{"formula": "wolframite-type ScNbO4", "case": "neutral O vacancy", "xc": "r2SCAN", "change of the net moment by a vacancy [μB]": 0.00}
{"formula": "Ta3Mo2", "sg": "R-3m", "case": "(11-20) surface", "xc": "r2SCAN", "surface energy [J/m²]": 2.87}
{"formula": "BaRuP", "sg": "P4/nmm", "xc": "r2SCAN", "formation energy [eV per atom]": -0.98}
{"formula": "Cs2HgIBr3", "sg": "P21/m", "case": "(011) surface", "xc": "r2SCAN", "surface energy [J/m²]": 0.09}
{"formula": "zinc-blende BeS", "sg": "F-43m", "xc": "r²SCAN+rVV10, averaged at 300 K", "mean hole mass [mₑ]": 0.67}
{"formula": "CrPd8", "sg": "I4/mmm", "case": "(100) surface", "xc": "r2SCAN", "work function [eV]": 4.74}
{"formula": "L21 AgAuZn2(110) slab", "xc": "r2SCAN", "adsorption energy of H by r2SCAN [eV]": 0.06, "adsorption energy of OOH by r2SCAN [eV]": 3.009, "adsorption energy of H less that of OOH by r2SCAN [eV]": -2.95}
{"formula": "MgPd2Au(210) slab", "sg": "Fm-3m", "xc": "r2SCAN", "remark": "perhaps lowered by a distortion", "surface energy [J/m²]": 1.36}
{"formula": "Sb3AsTe6", "sg": "P21/m", "case": "interstitial F", "xc": "the study of a defect (r²SCAN+rVV10, against HSE06's band edges)", "defect's formation energy in mid-gap, under the growth that favours it [eV]": 0.75, "interstitial's formation energy in mid-gap, from its element [eV]": -2.49}
{"formula": "SrCuF4", "sg": "I4/mcm", "xc": "r²SCAN+U+rVV10", "shear modulus [GPa]": 27, "Young's modulus [GPa]": 72}
{"formula": "quaternary Heusler TiFeCoAl(311) slab", "case": "without spin polarization", "xc": "r2SCAN", "remark": "may be polar", "surface energy [J/m²]": 3.40}
{"formula": "Zr3GaC", "sg": "Cmcm", "xc": "r2SCAN", "shear modulus [GPa]": 94, "Young's modulus [GPa]": 230}
{"formula": "SrBiVO5", "sg": "P-1", "xc": "PBEsol", "density [g/cm³]": 5.67, "energy above competing phases [meV/atom]": -21}
{"formula": "Ba2HfO4(001) slab", "sg": "I4/mmm", "xc": "the study of adsorption in HSE06+D4 (starting from r²SCAN's structures)", "adsorption energy of F by HSE06+D4 [eV]": 0.811}
{"formula": "Pd5HgSb", "sg": "P4/mmm", "xc": "r2SCAN", "volume [Å³ per atom]": 17.4}
{"formula": "CrMnPt6(001) slab", "sg": "P4/mmm", "xc": "r2SCAN", "surface energy [J/m²]": 2.09}
{"formula": "Co4Pt5", "sg": "I4/mmm", "xc": "r2SCAN", "magnetic moment [μB per atom]": 1.12}
{"formula": "Ta5NbC4", "sg": "C2/m", "case": "dilute Si dopant", "xc": "r2SCAN", "heat of solution of Si [eV]": 2.73, "heat of solution of Si at saturation [eV]": 3.71, "change of volume by one atom of Si [Å³]": -0.9}
{"formula": "C15 CaIr2", "xc": "r2SCAN", "formation energy [eV per atom]": -0.52}
{"formula": "Zr6CN", "sg": "P-31c", "case": "dilute Sc dopant", "xc": "r2SCAN", "heat of solution of Sc [eV]": 0.23, "heat of solution of Sc at saturation [eV]": 0.48, "change of volume by one atom of Sc [Å³]": -0.6}
{"formula": "Sc3PbN", "sg": "Pm-3m", "case": "(110) surface", "xc": "r²SCAN+rVV10", "surface energy [J/m²]": 1.61}
{"formula": "BaCa2Pt", "sg": "Cmcm", "xc": "r²SCAN+rVV10", "bulk modulus [GPa]": 23}
{"formula": "LaGaTeO6", "sg": "P-31c", "xc": "r²SCAN with spin-orbit coupling, ΔSCF scaled to measurement", "energy of Bi³⁺'s A band in absorption [eV]": 3.982}
{"formula": "NaZnP", "sg": "P4/nmm", "xc": "r2SCAN", "energy of the cheapest swap of two unlike atoms [eV]": 2.23}
{"formula": "SrPdF4", "sg": "I4/mcm", "xc": "PBEsol", "formation energy [eV per atom]": -2.56}
{"formula": "Sc5Ge3", "sg": "P6_3/mcm", "xc": "r2SCAN", "formation energy [eV per atom]": -0.92}
{"formula": "aragonite-type SrCO3", "xc": "an estimate of Ce³⁺'s light (r²SCAN+U ΔSCF and a learned potential's force constants)", "estimated Stokes shift of Ce³⁺ [eV]": 0.28, "estimated width of each of Ce³⁺'s two emission bands at 300 K [meV]": 211}
{"formula": "Ga2AlN3", "sg": "Imm2", "xc": "r²SCAN+rVV10", "density [g/cm³]": 5.25, "energy above competing phases [meV/atom]": 12, "cohesive energy [eV/atom]": 5.05}
{"formula": "Pd6Al(21-37) slab", "sg": "R-3m", "xc": "r²SCAN+rVV10", "remark": "perhaps lowered by a distortion", "surface energy [J/m²]": 1.85}
{"formula": "FeCo4Ga3", "sg": "P4/mmm", "xc": "r2SCAN", "magnetic moment [μB per atom]": 0.00}
{"formula": "ScFe6Ge6", "sg": "P6/mmm", "case": "(10-11) surface", "xc": "r2SCAN", "work function [eV]": 4.61}
{"formula": "C6H12O(010) slab", "sg": "Pc", "xc": "r²SCAN+rVV10", "surface energy [J/m²]": 0.11}